compound & space group & system & experiment & method & remark & calculated Eg [eV] \\
\hline
cubic TaNi5 & F-43m & - & - & DFT (PBEsol) & - & 0.00 \\
rhombohedral SnGeSTe & R3m & +0.8% biaxial strain in the (0001) plane & - & DFT-LDA & - & 0.18 \\
rhombohedral Ba2CuO2F & R-3m & - & - & HSE06 hybrid DFT & - & 3.97 \\
monoclinic LiCdGaTe3 & Cm & - & - & r2SCAN meta-GGA & - & 1.19 \\
cubic TaRuCoZn & F-43m & - & - & LAK & - & 0.00 \\
monoclinic Mg5TaO6 & C2/m & - & - & HSE06 hybrid DFT & doubtful: a missing or small moment may come from starting with too little spin, or none & 0.00 \\
Ir2InSn & P4/mmm & - & - & HSE06 hybrid DFT & - & 0.00 \\
orthorhombic CdZrZnSn & Pmmm & - & - & r2SCAN meta-GGA & - & 0.00 \\
SrAl2Te4 & I422 & - & - & GW (G0W0@HSE06) & - & 2.71 \\
CdGeN2 & I-42d & -0.8% biaxial strain in the (001) plane & - & DD-r²SCANH & - & 2.19 \\
hexagonal BaCdSe2 & P63/mmc & - & - & WC & - & 0.92 \\
orthorhombic Rb2Li2MgZnSe4 & C222 & - & - & HSE06 hybrid DFT & - & 3.19 \\
trigonal Al6As5N & P31m & - & - & B1WC & - & 1.62 \\
tetragonal Zn4SSe2Te & I-4 & - & - & DFT-LDA & - & 1.11 \\
rhombohedral In4GaP5 & R3m & on the lattice of In4GaAs5 & unstrained Ga0.2In0.8P (alloy, F-43m): band gap 1.54 eV (single crystal, 300 K, direct, absorption) & rVV10 & - & 0.00 \\
monoclinic BaNb2O6 (barium metaniobate) & C2/m & - & BaNb2O6 (C2221): band gap 3.84 eV (powder, diffuse reflectance) & DD-PBE0+SOC & - & 5.82 \\